Computed values

| Compound | Symmetry | System | measured | Method | Remark | Result |
|---|---|---|---|---|---|---|
| KSr$_2$O$_6$I | R$\bar{3}$ | +1.5% biaxial strain in the (11-20) plane, other dimensions held | - | HSE06 | - | theoretical smallest direct gap 4.873 eV |
| Zr$_2$Ir$_2$BiSb | P$\bar{4}$m2 | - | - | B3PW91 | - | theoretical smallest direct gap 1.962 eV |
| BaSr$_2$ZnSi$_2$O$_8$ | P$\bar{3}$m1 | - | - | HSE06 | - | theoretical smallest direct gap 6.458 eV |
| In4Ga2P3As3 | P3m1 | at 2 GPa | - | evGW0@r²SCAN | - | theoretical smallest direct gap 1.007 eV |
| In$_4$Al$_2$PSb$_5$ | P3m1 | +3% biaxial strain in the (0001) plane | - | r²SCANh | - | theoretical smallest direct gap 0.203 eV |
| alpha-WSnO$_4$ | - | +2.25% biaxial strain in the (100) plane | unstrained WSnO4 (β, P213): optical gap 2.91 eV (powder, microcubes) | r²SCAN+SOC | - | theoretical smallest direct gap 1.587 eV |
| Cu2CdI4 | P-42m | - | - | GFN1-xTB (tight binding) | - | theoretical smallest direct gap 2.311 eV |
| NaCuS | P6$_3$/mmc | - | - | r²SCANh | - | theoretical smallest direct gap 1.493 eV |
| InAlP2 | P-4m2 | +1.5% biaxial strain in the (110) plane, other dimensions held | In0.5Al0.5P (zincblende random alloy, F-43m): smallest direct gap 2.6 eV (film, low-temperature optical absorption) | DD-RSH-CAM | - | theoretical smallest direct gap 2.214 eV |
| BaMgS$_2$O$_8$ | R$\bar{3}$ | - | - | DD-r²SCANH | - | theoretical smallest direct gap 10.63 eV |
| AlInO$_2$ | I4mm | - | - | HSE06 | - | theoretical smallest direct gap 3.528 eV |
| Y$_2$CN$_2$O$_2$ | P6$_3$/mmc | - | - | revPBE0 | - | theoretical smallest direct gap 6.125 eV |
| YSc$_5$AlN$_7$ | R3m | -1% uniaxial strain along [1-100] | - | r²SCANh | - | theoretical smallest direct gap 1.949 eV; energy relative to the unstrained cell 1.311 meV/atom; uniaxial stress, positive in tension -3.733 GPa |
| Mg$_2$Zn$_3$O$_5$ | I4/mmm | - | Zn0.6Mg0.4O (alloy, wurtzite, P63mc): optical gap 4.35 eV (film, 298 K, direct-gap plot, excitonic edge, barrier layer, optical transmittance) | HSE06 | - | theoretical smallest direct gap 4.515 eV |
| alpha-V2O5 | Pmmn | +3% biaxial strain in the (100) plane | unstrained V2O5 (Pmmn): smallest direct gap 2.3 eV (powder, diffuse reflectance) | HSE06 | - | theoretical smallest direct gap 3.877 eV |
| Al2NP | Cm | - | - | HSE06 | - | theoretical smallest direct gap 0.991 eV |
| Ca$_2$HgZnSe$_4$ | R3m | - | - | DD-r²SCANH | - | theoretical smallest direct gap 1.877 eV |
| Li$_2$HgSiSSe$_3$ | Cm | - | - | DD-RSH-CAM | - | theoretical smallest direct gap 2.877 eV |
| SnGe$_2$STe$_2$ | P3m1 | at 4 GPa | - | r²SCAN-L | - | theoretical smallest direct gap 0.460 eV |
| C-type lutetium disilicate | - | - | optical gap 7.15 eV (10 K, exciton peak in synchrotron VUV luminescence excitation) | N12 | - | theoretical smallest direct gap 5.076 eV |
| LiAuC$_2$ | P$\bar{6}$m2 | - | - | HSEsol | - | theoretical smallest direct gap 2.403 eV |
| LiHg$_2$TlTe$_2$Se$_2$ | C2 | - | - | HISS+SOC | - | theoretical smallest direct gap 0.722 eV |
| LaCuSnS$_3$ | P2$_1$/m | -2% biaxial strain in the (001) plane | - | r2SCAN | doubtful: it relaxed to a cell whose proportions differ from the given one's by over 8% | theoretical smallest direct gap 1.941 eV |
| MgCdHg$_3$S$_5$ | R3m | -4.5% biaxial strain in the (10-10) plane, other dimensions held | - | HSE06 | - | theoretical smallest direct gap 1.235 eV |